Calculated properties

When Sn3Si2Ge (Imm2, orthorhombic) (biaxially strained by -0.5% in the (001) plane) is calculated with r2SCAN meta-GGA (remark: without LO-TO splitting), the top zone-centre optical mode is 386 cm⁻¹.

We ran r2SCAN+D4 on chalcopyrite AgAlSe2 (-1% axial strain in the [100] direction) and found that its cell volume per atom is 24.3 Å³ per atom. Experimentally, unstrained AgAlSe2 (I-42d) has a volume of 23.83 Å³/atom (diffraction).

We ran DFT (PBEsol) on Y3GaInN5 (yttrium gallium indium nitride) (Imm2, orthorhombic) and found that its lowest optical phonon frequency at Γ (imaginary shown as negative) is -210.0 cm⁻¹.

When Zr4InO2S (P-6m2, hexagonal) is calculated with HSE06 hybrid DFT, the computed band-gap energy is 0.00 eV.

We ran N12 on Cu3AuI4 (copper gold iodide) (P-43m, cubic) and found that its extraordinary minus ordinary refractive index is 0.000.

When SrH4O2BrCl (Cm) is calculated with DFT-LDA, the cell volume per atom is 16.0 Å³ per atom.

When Bi4Se3O4 (Amm2, orthorhombic) is calculated with r2SCAN meta-GGA, the cell parameter a is 8.379 Å, the cell length b is 3.922 Å, the c is 13.28 Å, the theoretical density is 8.648 g/cm3 and the average nearest-neighbour interatomic distance is 2.410 Å.

We ran LC-ωPBE on ZnSe (zinc selenide) (R3m, rhombohedral) (biaxially strained by -1% in the (0001) plane) and found that its cell volume per atom is 21.7 Å³ per atom. In experiments on unstrained ZnSe (F-43m), the volume is 22.55 Å³/atom (diffraction).

We ran DD-RSH-CAM on Mg4STe3 (Pmm2, orthorhombic) and found that its computed band-gap energy is 3.23 eV.

We ran r2SCAN+D3(BJ)-ATM on ZnCd2C3N6 (C2/m) (+1% biaxial strain in the (010) plane) and found that its strain energy Es is 1.766 meV atom⁻¹ and its half-trace of the in-plane stress tensor (compression negative) is 2.306 GPa.

We ran SevenNet-l3i5 (machine-learned potential) on MgSnZn3O5 (magnesium tin zinc oxide) (Imm2, orthorhombic) and found that its cell volume per atom is 13.5 Å³ per atom.

When Rb2TaSCl5 (I4mm, tetragonal) is calculated with DFT (PBEsol), the relative permittivity εr (electronic contribution, averaged over directions) is 3.405, the zero-frequency electronic refractive index (directional average) is 1.845 and the extraordinary minus ordinary refractive index is 0.067.

When RbAlSbH (P3m1, trigonal) is calculated with r2SCAN meta-GGA (remark: without LO-TO splitting), the top zone-centre optical mode is 1637 cm⁻¹.

We ran optPBE-vdW on the Zn-Zr-Bi compound ZnZrBi (P4/nmm, tetragonal) and found that its electronic DOS in a window of about ±0.4 eV centered on the Fermi energy is 0.513 states/eV per atom.

When TlBiS2 (R3m) (on the lattice of TlBiSe2) is calculated with DFT-LDA, the computed minimum direct energy gap is 0.754 eV. In the lab, unstrained TlBiS2 (R-3m) shows a band gap of 0.4 eV.

We ran r2SCAN+D4 on LiGaSeS (I212121, orthorhombic) and found that its largest normal-mode wavenumber at the simulation cell's Brillouin-zone center is 375.7 cm⁻¹ and its formation energy referenced to the I-42d phases of LiGaS2 and LiGaSe2 is 4.792 meV atom⁻¹.

When AlB3P2As2 (Cmm2) is calculated with r2SCAN meta-GGA, the theoretical density is 3.786 g/cm3, the average nearest-neighbour interatomic distance is 2.090 Å, the cell parameter a is 6.920 Å, the cell length b is 6.983 Å, the c is 4.923 Å and the mean As-site bond distance (CN = 4) is 2.168 Å.

We ran DFT (PBEsol) on the Nb-Pt-Al compound NbPtAl2 (P4/mmm, tetragonal) (-0.75% axial strain in the [001] direction) (remark: without LO-TO splitting) and found that its top zone-centre optical mode is 342 cm⁻¹.

We ran DFT-LDA on InGeCrF6 (P3, trigonal) (-0.75% axial strain in the [11-20] direction) and found that its largest atomic spin magnetic moment is 2.697 Bohr magnetons.

We ran r2SCAN meta-GGA on IrSb (iridium antimonide) (P63/mmc, hexagonal) (+1.2% axial strain in the [1-100] direction) and found that its lowest optical phonon frequency at Γ (imaginary shown as negative) is 41.09 cm⁻¹.

When Zn8Se5Te3 (P3m1, trigonal) is calculated with r2SCAN meta-GGA, the orientationally averaged effective hole mass (harmonic average) is 0.338 m_e.

When Fe3Si (Fm-3m) is calculated with r2SCAN meta-GGA, the computed band-gap energy is 0.00 eV. Experimentally, it has a band gap of 0 eV (metallic, no gap).

We ran MACE-MPA-0 (machine-learned potential) on Heusler ZrPd2Al (Fm-3m, cubic) (+3% (001) biaxial strain, out-of-plane dimension fixed) and found that its lowest optical phonon frequency at Γ (imaginary shown as negative) is 69.76 cm⁻¹.

When ScHfNO2 (I212121, orthorhombic) is calculated with HSE06 hybrid DFT, the computed minimum direct energy gap is 4.040 eV.